Computed values

LiCu₂VSe₄ (P-42m, No. 111)
functional: r²SCAN
energy of formation: -0.8 eV per atom

Tl3HfS2 (R3m)
functional: r²SCAN+rVV10
ratio of the second-greatest to the greatest of the three principal plasma energies: 1
share of sunlight that a flat surface absorbs: 40 %
transmittance of daylight through a film 10 nm thick: 38 %
plasmonic quality −ε1/ε2 at 633 nm: 0.51
reflectance at 633 nm: 64 %
contrast of the reflectance between polarisations at 633 nm: 3 points

Pb₂SnGeTe₄ (R3m, No. 160), (01-18) facet
functional: r²SCAN
remark: may be polar
surface energy: 0.2 J/m²

Li₃Sm₃Te₂O₁₂ (Ia-3d, No. 230)
functional: r²SCANh
remark: 4f moments left out
net moment: 0.0 μB per atom

ZrTiNb₂O₆N₂ (P-1, No. 2)
functional: r²SCAN
energy of formation: -2.7 eV per atom

Bi₈WMo₂TeO₂₄ (P2₁, No. 4)
functional: r²SCAN
shear modulus: 51 GPa
Young's modulus: 116 GPa

Ba₇Sn₄Sb₃O₂₁ (R-3m, No. 166)
functional: r²SCAN+rVV10
density: 7.00 g/cm³
energy above competing phases: 33 meV/atom
cohesive energy: 5.21 eV/atom
states at Fermi level: 0.07 per eV per atom

Re₂IrB₆ (Pmmn, No. 59)
functional: r²SCAN
depth of absorption at 30.4 nm by TDDFT: 28.8 nm
depth of absorption at 58.4 nm by TDDFT: 5.4 nm
reflectance at 30.4 nm by TDDFT: 1.16 %
reflectance at 58.4 nm by TDDFT: 39.3 %

RhO2 (P42/mnm)
functional: phonons alone in PBEsol, at 300 K
mean free path of electrons at 300 K: 11.8 nm

FeRuSi₂ (P2₁, No. 4)
functional: r²SCAN
shear modulus: 109 GPa
Young's modulus: 278 GPa

Na₉Cu₇O₈ (Amm2, No. 38)
functional: r²SCAN+U
density: 3.51 g/cm³
energy above competing phases: 12 meV/atom

W₂AsTe₄ (P-3m1, No. 164)
functional: r²SCAN+rVV10
volume: 26 Å³ per atom

InSbS₄ (P2/m, No. 10)
functional: r²SCAN+rVV10
energy of formation: -0.4 eV per atom

Sc5As4Se (I4/m)
functional: r²SCAN
computed band gap: 0.0 eV

rhombohedral Ca3SiO5 (R3m)
functional: PBE0
volume: 14 Å³ per atom
lab value: volume = 13.10 Å³/atom (diffraction)

CsCr3S3 (Fmmm)
functional: r²SCAN
largest atomic moment: 3.00 μB
magnetisation: 0.00 T
size of the spin polarisation at Fermi level: 0.00 %
lead of parallel spins over the best other order: -429 meV per magnetic atom